Simulation summary

When K (Im-3m) is measured, the shear modulus is 1.3 GPa (bcc), the Young's modulus is 3.6 GPa (bcc), the Poisson's ratio is 0.35 (bcc, polycrystal, derived from measured elastic moduli), the C11 is 3.715 GPa (single crystal) and the C12 is 3.15 GPa (single crystal). With vdW-DF3-opt2, we obtain for body-centered cubic K an isotropic shear modulus of 1.31 GPa, an isotropic Young's modulus of 3.55 GPa, an isotropic Poisson's ratio of 0.350, an elastic constant C11 of 4.4 GPa, an elastic constant C12 of 3.7 GPa and an elastic constant C13 of 3.7 GPa.
Calculations on tetragonal MnNi (P4/mmm) with optB88-vdW (remark: in its own antiferromagnetic order) yield a net magnetic moment of 0.00 μB/atom.